First-principles data

ZnCeGe (No. 194) was studied in DFT-PBEsol, where its mass density equals 7.454 g/cm3, its mean NN distance equals 2.664 angstrom, its a-axis length equals 4.180 angstrom, its lattice parameter c equals 8.188 angstrom and its mean distance between the cerium site and the 12 closest atoms equals 3.165 angstrom.
Within LDA (VWN), hexagonal GaInO3 (+2.25% [1-100]/[0001] shear strain) is found to have a computed smallest direct gap of 1.760 eV. Experimentally, unstrained GaInO3 (β-Ga2O3 type, C2/m) has a band gap of 3.3 eV (approximate).
Within DFT-HSE06, AlGaSTeSe (No. 1) (P1 atomic arrangement with 43% mixed pairs) is found to have a computed band gap of 2.85 eV.
As4Te3 (No. 166) was studied in r2SCAN+D4, where its DOS near EF (about ±0.4 eV) equals 0.195 states/eV per atom.
HfNbMo2N4 (P3m1) was studied in DFT-PBEsol, where its DOS near EF (about ±0.4 eV) equals 0.484 states/eV per atom.
Within DFT-r2SCAN, brookite TiO2 (Pbca) is found to have an electron effective mass of 1.37 m_0. Experiment gives TiO2 (anatase, I41/amd) an electron mass of 1 m_e (approximate).
La3AsS3 (No. 11) was studied in PET-MAD-S 1.6 (machine-learned potential) (remark: without LO-TO splitting), where its highest optical phonon frequency at Γ equals 315 cm^-1.
Within DFT-PBEsol, GaHg2AuTe4 (No. 82) is found to have a compression modulus of 48 GPa.
Within TASK, SrSnSe2 (Cm) is found to have a hole effective mass (harmonic mean over directions) of 0.163 m_0.
Within PET-OMat-S (machine-learned potential), Ir5NiCr2 (No. 139) is found to have a c44 of 210.8 GPa, an isotropic Poisson ratio (VRH) of 0.251, an aggregate compressional wave velocity VP of 5.438 km/s, a speed of sound (shear waves, polycrystal) of 3.137 km/s and an elastic Debye temperature θD of 434.6 K.
IrW5 (No. 65) was studied in DFT-PBEsol, where its mass density equals 19.87 g/cm3, its mean NN distance equals 2.699 angstrom, its a-axis length equals 4.371 angstrom, its b lattice parameter equals 13.16 angstrom, its lattice parameter c equals 3.230 angstrom and its mean distance between the iridium site and the 8 closest atoms equals 2.734 angstrom.
Within r2SCAN+rVV10, CdSn3O4 (P4mm) (remark: doubtful: it includes the strain energy of another functional's geometry) is found to have a formation enthalpy of -1.27 eV/atom.
Within GAM, Al2FeMn4O (No. 164) is found to have a DOS near EF (about ±0.2 eV) of 0.658 states/eV per atom, a spin polarisation near the Fermi level of -58.89 % and a maximum atom-resolved spin moment of 3.897 μ_B.
Within SOGGA, CsGdS2 (P63/mmc) is found to have a computed band gap of 1.76 eV.
Within DFT-PBEsol, AuNa4H3 (No. 69) is found to have a mass density of 3.452 g/cm3, a mean NN distance of 2.472 angstrom, an a-axis length of 7.635 angstrom, a b lattice parameter of 10.26 angstrom, a lattice parameter c of 14.35 angstrom and a mean distance between the sodium site and the 6 closest atoms of 2.618 angstrom.
Within PET-OMAD-S (machine-learned potential), ZrNbSi2Bi2 (No. 99) (remark: without LO-TO splitting) is found to have a highest optical phonon frequency at Γ of 333 cm^-1.
BiLuBa2O6 (No. 123) (P4/mmm atomic arrangement with 33% mixed pairs) was studied in MACE-MPA-0 (machine-learned potential), where its energy relative to the ordered Fm-3m structure equals 71.65 meV atom⁻¹.
Within DFT-r2SCAN, Ir3Cr2 (No. 139) is found to have a V/N of 13.2 Å³ per atom.
Within DFT-PBEsol, Cd7Se3Te4 (R3m) is found to have a V/N of 31.6 Å³ per atom.
Within PBEsol+SOC, AlCo6Mg5 (No. 71) (remark: doubtful: the result may owe much to the strain of another method's geometry) is found to have a maximum atom-resolved spin moment of 1.240 μ_B.
W2Co2NiRh (C2) (-1.6% biaxial strain in the (001) plane) was studied in SG4, where its computed band gap equals 0.00 eV.
C3H5AuClN (No. 11) was studied in rVV10 (remark: doubtful), where its electron effective mass equals 2.53 m_0.
Within MS-PBEl, HfTaSe4 (C2/m) is found to have a DOS near EF (about ±0.2 eV) of 0.345 states/eV per atom.
beta-TeO2 (Pbca) (-1.5% biaxial strain in the (001) plane) was studied in RS-DDH, where its computed band gap equals 3.82 eV. Experimentally, unstrained TeO2 (Pbca) has an optical gap of 3.7 eV (optical absorption).